Calculated properties

compound; symmetry; case; functional; remark; result; measured
BCN; Cc; -; HSE; -; "calculated least direct gap 1.86 eV; density 1.89 g/cm³; energy above competing phases 90 meV/atom"; BCN (hexagonal): density 2.257 g/cm³ (powder, X-ray density, sample 1 of 3, X-ray diffraction)
RbHf2N3; P-3m1; -; GGA-PBEsol; -; volume 14.2 Å³ per atom; -
Cs2AuH2; I4/mmm; (001) facet; r2SCAN+rVV10; -; work function 2.22 eV; -
ZnZrSe2S; P-3m1; -; r²SCAN; -; "density 4.65 g/cm³; energy above competing phases 79 meV/atom; cohesive energy 4.30 eV/atom"; -
MgZn2Ge6As8; P4332; neutral point defect V_Zn, at the Zn-rich extreme; r²SCAN; -; defect formation energy 2.49 eV; -
Fe8Ga; P-3m1; (10-12) facet; r²SCAN; -; work function 3.80 eV; -
NaLi2Gd2AlSi2O8F4; Ibca; -; HSE; -; calculated band gap 6.23 eV; -
MoReB2; I41md; (110) facet; r²SCAN; -; work function 4.89 eV; -
NiZr2N3; P21/m; -; r²SCAN; -; bulk modulus 197 GPa; -
ZrCoBi2; P3m1; -; r²SCAN; -; "shear modulus 43 GPa; Young's modulus 111 GPa"; -
HfTiMo; P3m1; -; r²SCAN; the magnetic order is undecided; net moment 0.00 μB per atom; -
Zr2Se3S3; P21/m; (10-4) surface; r²SCAN; -; surface energy 0.17 J/m²; -
PbSn3O8; Cmmm; -; r²SCAN; -; "density 7.61 g/cm³; energy above competing phases 10 meV/atom; cohesive energy 4.54 eV/atom"; -
Sc13N15; P4/nmm; -; r²SCAN; -; volume 11.9 Å³ per atom; -
ordered Hg0.25Cd0.5Zn0.25O; Pc; -; r²SCAN; -; "shear modulus 16 GPa; Young's modulus 47 GPa"; -
MgAl2O4 spinel; Fd-3m; -; r²SCAN; -; volume 9.4 Å³ per atom; volume 9.45 Å³/atom (diffraction)
TaNb2SnC2; P63/mmc; (10-12) facet; r²SCAN; -; work function 3.67 eV; -
AlCrO3; P63/mmc; -; HSE; -; calculated least direct gap 5.15 eV; -
NbMnFe2Sn8; P422; -; HSE; -; calculated band gap 0.00 eV; -
YCu2ScTeSe3; Pm; -; HSE; -; energy of formation -1.30 eV per atom; -
Sc4Zr9S24; P-3m1; (01-13) facet; r2SCAN+rVV10; -; surface energy 0.78 J/m²; -
NiPt2; P-3m1; -; r2SCAN+rVV10; -; "largest atomic moment 1.16 μB; magnetisation 0.00 T; size of the spin polarisation at Fermi level 0.00 %; lead of parallel spins over the best other order -44 meV per magnetic atom"; -
KBiTeO6; P312; (0001) facet; r²SCAN; -; ionization potential 5.93 eV; -
GeWO4; Cmmm; -; HSE; -; net moment 0.00 μB per atom; -